DFT results

Crystal & Space group & System & Method & Remark & Result & expt. \\
\hline
BaNiF4 & Cmc21 & (010) surface, 7.2 Å film & r²SCAN & - & highest spin moment of any atom 1.768 μ_B & - \\
Li6AsPS2Se6 & Cm & - & EV93 & - & m$_{e}$* 1.31 m_0 & - \\
tantalum silicide Ta$_{2}$Si & I4/mcm, no. 140 & - & BEEF-vdW & - & density of states within about 0.4 eV of the Fermi energy 0.588 states/eV per atom & - \\
Zn₃AsBr₂I & Pm & Se at the I position, substituted fraction x = 1/4 & PBEsol & - & theoretical largest energy gap near the Fermi level 1.061 eV; theoretical energy gap between occupied and unoccupied states 0.000 eV & - \\
Mg-Pd-Au-Bi compound Mg$_{2}$Pd$_{4}$AuBi & R-3m, no. 166 & (11-20) face, t$_{film}$ = 11.3 Å & r²SCAN+SOC & doubtful: it includes the strain energy of another functional's geometry & E$_{surf}$ 0.93 J/m^2 & - \\
alpha-MoB2 & P6/mmm & N substituting for B, 1 in 16 & PBEsol & - & density of states within about 0.4 eV of the Fermi energy 0.419 states/eV per atom & - \\
SiAsS & - & neutral missing As atom (v$_\text{As}$) in a sheet, 36-atom simulation cell, with respect to the elemental phases & r²SCAN & - & defect formation enthalpy ΔH$_{f}$ 1.98 eV & - \\
Mn-Rh-Pd compound Mn$_{6}$Rh$_{5}$Pd & Cmmm, no. 65 & (010) face, t$_{film}$ = 6.4 Å & PBEsol & - & workfunction 4.69 eV & - \\
Cd3PbTa4O14 & R-3m & - & PBEsol & - & formation energy from the elements -2.33 eV/atom & - \\
Zr2Pt2AlBi & I-42d & (110) surface, 4.5 Å film & r²SCAN & - & workfunction 3.87 eV & - \\
TiRu2Ni3Al4 & P4mm & (110) surface, 4.2 Å film & HSE12s & - & density of states within about 0.2 eV of the Fermi energy 0.354 states/eV per atom & - \\
magnesium cadmium zinc telluride MgCd$_{2}$Zn$_{3}$Te$_{6}$ & Pmm2, no. 25 & As-on-Te substitution (As$_\text{Te}$) (site 3 of 6), site fraction 1/12 & HSE06 & doubtful & net μ$_{spin}$ per cell 0.000 μ_B; highest spin moment of any atom 0.000 μ_B & - \\
LiAg3Ru2O6 & C2/m & V substituting for Ru, 1 in 6 & r²SCAN & - & density of states within about 0.4 eV of the Fermi energy 0.201 states/eV per atom; spin polarization near the Fermi level -71.00 %; net μ$_{spin}$ per cell 11 μ_B; highest spin moment of any atom 1.320 μ_B & - \\
Zr$_{8}$N$_{2}$O & C2/m, no. 12 & neutral missing Zr atom (v$_\text{Zr}$) (3-fold site), 33-atom simulation cell, with respect to the elemental phases & r²SCAN+SOC & doubtful: it includes the strain energy of another functional's geometry & defect formation enthalpy ΔH$_{f}$ 4.34 eV & - \\
SrInBF6 & P1 & sheet, 2 layers & rVV10 & doubtful & directionally averaged hole effective mass (harmonic mean) 1.943 m_0 & - \\
Ca-Pd-Au compound CaPd$_{2}$Au$_{4}$ & I4/mmm, no. 139 & (101) face, t$_{film}$ = 4.2 Å & PBEsol & doubtful & density of states within about 0.2 eV of the Fermi energy 0.416 states/eV per atom & - \\
Ti4Ru & R-3m & (10-10) surface, 5.1 Å film & HSE06 & - & workfunction 3.35 eV & - \\
MoOCl$_{3}$ & C2, no. 5 & - & HSE06 & - & theoretical energy gap between occupied and unoccupied states 1.793 eV; highest spin moment of any atom 0.836 μ_B & - \\
trirutile WV$_{2}$O$_{6}$ & - & - & PBEsol & - & density of states within about 0.4 eV of the Fermi energy 0.564 states/eV per atom; spin polarization near the Fermi level 46.16 %; highest spin moment of any atom 1.286 μ_B & ordered moment 0.9 μB (for V, neutron powder diffraction) \\
ordered Sn$_{0.25}$Ge$_{0.75}$O$_{2}$ & P2/m, no. 10 & N-on-O substitution (N$_\text{O}$) (site 3 of 4), site fraction 1/32 & HISS & - & theoretical largest energy gap near the Fermi level 4.571 eV; theoretical energy gap between occupied and unoccupied states 4.571 eV; net μ$_{spin}$ per cell 1 μ_B; highest spin moment of any atom 0.759 μ_B & - \\
CuInTe2 & R3m & - & HSE06 & - & theoretical band gap 0.00 eV & CuInTe2 (I-42d): band gap 0.95 eV \\
Mo-Mn-Fe compound Mo$_{2}$Mn$_{3}$Fe & R-3m, no. 166 & - & r²SCAN & doubtful & a-axis length 4.688 Å; c-axis lattice parameter 11.69 Å; ρ 9.233 g/cm³; mean nearest-neighbor separation 2.484 Å; mean bond length at the Mn site for 6-fold coordination 2.354 Å & - \\
Mg$_{2}$Cd$_{4}$Se$_{3}$Te$_{3}$ & Cm, no. 8 & neutral missing Cd atom (v$_\text{Cd}$) (site 1 of 4), 36-atom supercell & TASK & - & theoretical largest energy gap near the Fermi level 2.425 eV; theoretical energy gap between occupied and unoccupied states 0.000 eV & - \\
ScGeSbTe4 & Cm & Sn substituting for Ge (site 1 of 2), 25% Sn & M05-2X & doubtful: the cells may differ in a second way, such as a distortion that only some of them made, so their differences needn't come from the stated change & theoretical largest energy gap near the Fermi level 2.785 eV; theoretical energy gap between occupied and unoccupied states 2.785 eV & - \\